Simulation summary

HfTaN2 [P-6] was studied in PBE, where its formation energy from the elements equals -1.3 eV atom⁻¹.

Within r2SCAN, B1 yttrium monoantimonide is found to have a G_VRH of 40.48 GPa, a modulus of elasticity (Hill average) of 100.2 GPa, a C11 of 152.3 GPa, a C12 of 19.55 GPa, a C44 of 28.73 GPa and a ν (Hill average) of 0.238.

A nanosheet of rhombohedral MnBi2Se2Te2 [No. 166] (2-layer-thick film) was studied in PBE+D3(BJ), where its average nearest-neighbour interatomic distance equals 2.856 Å, its thickness d from the bottommost to the topmost atom equals 23.59 Å and its mean spacing of neighbouring layers equals 13.04 Å.

hexagonal Tl2VCS(11-20) [No. 187] (3.5-Å-thick slab) was studied in LDA, where its net spin moment equals 0.2 μB/atom.

cubic BaSnO3 [Pm-3m] was studied in LDA, where its bulk elastic modulus equals 167 GPa. In the lab, it shows a bulk modulus of 145.87 GPa (ceramic, 298 K, 95% dense, derived from measured E and G).

Within PBE, orthorhombic Ga2AlSbAs2 [No. 44] is found to have a theoretical E_g^dir of 0.203 eV.

Within PBEsol, tetragonal Sr2HfTiO6 [No. 87] is found to have an average high-frequency dielectric constant of 5.252.

The (111) surface of AuCu3-type YSn3 [Pm-3m] (5.4 Å film) was studied in r2SCAN, where its density of states within about 0.2 eV of the Fermi energy equals 0.552 states/eV per atom.

trigonal Cd6Te5Se(10-10) [No. 157] (13.9-Å-thick slab) was studied in PBE, where its conduction band minimum below the vacuum level equals 4.2 eV.

Within PBE, rhombohedral ZrNbCN [No. 160] is found to have a density of states within about 0.4 eV of the Fermi energy of 0.330 states/eV per atom.

alpha-tin(II) sulfide(110) [No. 62] (7.6-Å-thick slab) was studied in PBE, where its conduction band minimum below the vacuum level equals 4.1 eV. In the lab, SnS (Pnma) shows an electron affinity of 3.65 eV (single crystal, 300 K, XPS and IPES).

A neutral N vacancy (site 2 of 6) in In3Ga2AlN6 [P3m1] (36-atom cell) was studied in PBEsol (remark: doubtful), where its cell spin magnetic moment equals 0.124 μB and its highest spin magnetic moment among all atomic sites equals 0.009 μB.

Within PBEsol, Si_Al (site 1 of 2) in trigonal Ta3Mo3Al2C4 [No. 156] (doped with 25% silicon) is found to have a lattice constant a of 3.065 Å, a lattice constant c of 18.49 Å, a doped-site bond distance d_avg, averaged over the 12 nearest neighbours of 2.843 Å and a volume change per atom of -0.819 %.

A sheet of BP [P63/mmc] (2 layers) was studied in r2SCAN, where its conduction band minimum below the vacuum level equals 4.8 eV.

γ′-TaCo3(111) (4.1-Å-thick slab) was studied in PBEsol, where its surface energy equals 3.0 J/m2.

Within HSEsol, rhombohedral rhodium sesquisulfide(0001) [No. 167] (5.3-Å-thick slab) (remark: doubtful: the step to a band edge, which was taken from another method's bands, may not hold here) is found to have an ionization potential of 5.6 eV.

Within PBE, rhombohedral ScInGa2O6 [No. 146] is found to have a mean atomic volume of 11 A^3/atom.

Within r2SCAN, a neutral Sn vacancy in AgCu2Sn [Cmcm] (32-atom cell, from the pure elements) (remark: doubtful: it includes the strain energy of another functional's geometry) is found to have a ΔE_f of 0.9 eV.

orthorhombic GaAl2P3(010) [No. 44] (17.5-Å-thick slab) was studied in PBE, where its average nearest-neighbour interatomic distance equals 2.368 Å, its height difference between the highest and lowest nuclei in the film equals 15.99 Å and its minimum nearest-neighbour distance equals 2.333 Å.

A sheet of HfS3 [P21/m] (1 layer) was studied in r2SCAN, where its theoretical E_g^dir equals 1.499 eV. As measured, HfS3 (monoclinic ZrSe3-type, P21/m) has a smallest direct gap of 2.3 eV (nanostructure, UV-vis-NIR absorption).

tetragonal PbSrSn2O6 [No. 123] was studied in PBE, where its mean atomic volume equals 14 A^3/atom.

Within PW91, orthorhombic Au2Ag(010) [No. 71] (8.2-Å-thick slab) is found to have a theoretical band gap of 0.0 eV.

The (010) surface of NiSb2 [Pnnm] (6.4 Å film) was studied in PBE, where its workfunction equals 4.4 eV.

A neutral Ga vacancy (site 2 of 2) in Ga5AlN6 [P31m] (36-atom cell) was studied in PBE+D3(BJ), where its cell spin magnetic moment equals 3 μB and its highest spin magnetic moment among all atomic sites equals 0.240 μB.